When a sheet of Cr2F3Cl3 is calculated with HSE06, the theoretical widest DOS gap near the Fermi level E_F is 4.042 eV, the theoretical ε(lowest unoccupied) − ε(highest occupied) is 4.042 eV and the largest local magnetic moment (spin contribution) is 2.940 Bohr magnetons.

We ran PBEsol on the (110) surface of tetragonal GeS2 (I-42d) (9.8 Å film) and found that its EA is 4.66 eV.

We ran LDA on the (010) facet of ordered Hf0.5Ti0.5Si (Pmc21, no. 26) (t_film = 5.1 Å) and found that its electronic density of states near the Fermi level (within about 0.2 eV) is 1.140 states/eV per atom.

When an ultrathin sheet of 1T-Se2Sn (P-3m1, no. 164) (4 monolayers) is calculated with r²SCAN+rVV10, the E_vac − E_VBM is 6.19 eV.

We ran PBEsol on the point defect Zn_Co in L11 CoPt (R-3m, no. 166) (x_Zn = 12.5%) and found that its electronic density of states near the Fermi level (within about 0.4 eV) is 1.123 states/eV per atom, its degree of spin polarisation around E_F is -59.57 %, its total magnetization of the cell is 14.01 Bohr magnetons and its largest local magnetic moment (spin contribution) is 1.841 Bohr magnetons.

We ran PBEsol on Zr2TiNbN4 (C2/m) (remark: doubtful: it includes the strain energy of another functional's geometry) and found that its formation energy per atom is -1.97 eV atom⁻¹.

When the (0001) facet of C40 NbSi2 (t_film = 6.6 Å) is calculated with LDA, the electronic density of states near the Fermi level (within about 0.2 eV) is 0.902 states/eV per atom.

When N substituting for S (site 3 of 8) in ZrSnS4 (P3m1) (1 in 24) is calculated with HSE06@PBE, the theoretical ε(lowest unoccupied) − ε(highest occupied) is 1.230 eV and the largest local magnetic moment (spin contribution) is 0.265 Bohr magnetons.

We ran PBE+D3(BJ) on a sheet of WSSe (P-3m1) (1 layer) (remark: doubtful) and found that its E_vac − E_VBM is 5.77 eV.

When the neutral point defect v_C (next to 1 Ge and 3 Si) in ordered Ge1.5Si1.5C (P3m1, no. 156) (32-site supercell) is calculated with PBEsol, the electronic density of states near the Fermi level (within about 0.4 eV) is 0.190 states/eV per atom.

We ran PBE on the (10-10) facet of C6PbSi5 (P31m, no. 157) (t_film = 14.4 Å) and found that its theoretical lowest direct band-gap energy E_dir is 1.885 eV.

We ran PET-OMat-S (machine-learned potential) on the neutral point defect v_Zn in OZn (I4/mmm, no. 139) (biaxially strained by -0.8% in the (001) plane, supercell of 32 atoms, zinc-rich) and found that its defect formation enthalpy ΔH_f is 3.35 eV.

We ran PBE on the (010) facet of Ge2NiRu (Pmn21, no. 31) (t_film = 5.7 Å) and found that its WF is 4.62 eV.

We ran PBEsol on the point defect As_P in zinc-blende AlP (F-43m, no. 216) (1 out of 27) and found that its theoretical widest DOS gap near the Fermi level E_F is 1.476 eV and its theoretical ε(lowest unoccupied) − ε(highest occupied) is 1.476 eV. In the lab, undoped AlP (F-43m) shows a band gap of 2.45 eV (300 K, indirect).

We ran r²SCAN on Se2W (P63/mmc, no. 194) ((0001) biaxial strain, ε_∥ = -3%) and found that its theoretical widest DOS gap near the Fermi level E_F is 1.004 eV and its theoretical ε(lowest unoccupied) − ε(highest occupied) is 1.004 eV. Experiment gives unstrained Se2W (layer-type, P63/mmc) a band gap of 1.2 eV.

When ordered AuAl0.5Ga1.5 (Pn-3m, no. 224) is calculated with MACE-MPA-0 (machine-learned potential), the cell volume per atom is 19.5 Å³ per atom.

We ran r²SCAN on AlGaS3 (Cc, no. 9) and found that its electron effective mass is 0.38 m_0.

We ran HSE06@PBE on the (11-20) facet of Al2As3In (P3m1, no. 156) (t_film = 8.3 Å) and found that its E_vac − E_VBM is 5.60 eV.

When an ultrathin sheet of In3SSe2 is calculated with HSE06@PBE (remark: doubtful), the EA is 4.12 eV.

We ran PBE on the (010) surface of CSi2 (C2/m) (6.5 Å film) and found that its surface energy γ is 1.41 J/m2.

When the (100) surface of Mg5S4Te (I-4m2) (4.1 Å film) is calculated with PBEsol, the E_vac − E_VBM is 4.48 eV.

When a sheet of Hf2N2ClBr (R3m) (1 layer) is calculated with PBE (remark: doubtful: it includes the strain energy of another functional's geometry), the formation energy per atom is -1.90 eV atom⁻¹.

We ran PBE on scheelite-type AgO4Tc and found that its lattice parameter a is 5.495 Å, its unit-cell parameter c is 11.62 Å, its ρ_calc is 5.107 g/cm^3, its mean nearest-neighbour (NN) spacing is 1.866 Å and its average nearest-neighbor distance around Tc (CN = 4) is 1.735 Å. When AgO4Tc (I41/a) is measured, a = 5.303, c = 11.81 Å (100 K, diffraction).

When fcc Ba is calculated with PBEsol, the cell volume per atom is 58.2 Å³ per atom. Experimentally, Ba (Im-3m) has a volume of 62.50 Å³/atom (5 K, diffraction).

We ran r²SCAN on CoFe4Ni5Ru2 (I4mm, no. 107) and found that its electronic density of states near the Fermi level (within about 0.4 eV) is 0.770 states/eV per atom, its degree of spin polarisation around E_F is -25.76 % and its largest local magnetic moment (spin contribution) is 2.928 Bohr magnetons.

We ran PBEsol on the (100) facet of AsMn2 (P4/nmm, no. 129) (t_film = 7.1 Å) and found that its magnetization M is 1.72 Bohr magnetons per atom.

We ran PBE on As2MoNb (P21/m, no. 11) and found that its formation energy per atom is -0.42 eV atom⁻¹.

We ran PBE on Cr substituting for V in TiVSi4 (P21/m) (1 in 4) and found that its ΔE_sub is 0.81 eV.

We ran PBE on C substituting for B in FeCoB (Fmmm) (25% C) and found that its lattice parameter a is 4.237 Å, its length of lattice vector b is 7.005 Å, its unit-cell parameter c is 7.133 Å, its average nearest-neighbor distance at the 10-coordinate dopant site is 2.131 Å and its lattice volume change on a per-atom basis is -0.170 %.

When C4Si3W (P-43m, no. 215) is calculated with revPBE, the formation energy per atom is 0.24 eV atom⁻¹.

When IKO4 (I41/a, no. 88) is calculated with PBE0@PBE, the theoretical lowest direct band-gap energy E_dir is 5.227 eV.

We ran PBE+D3(BJ) on TaSnS4 (P2/m) and found that its lattice parameter a is 5.637 Å, its length of lattice vector b is 3.506 Å and its unit-cell parameter c is 6.482 Å.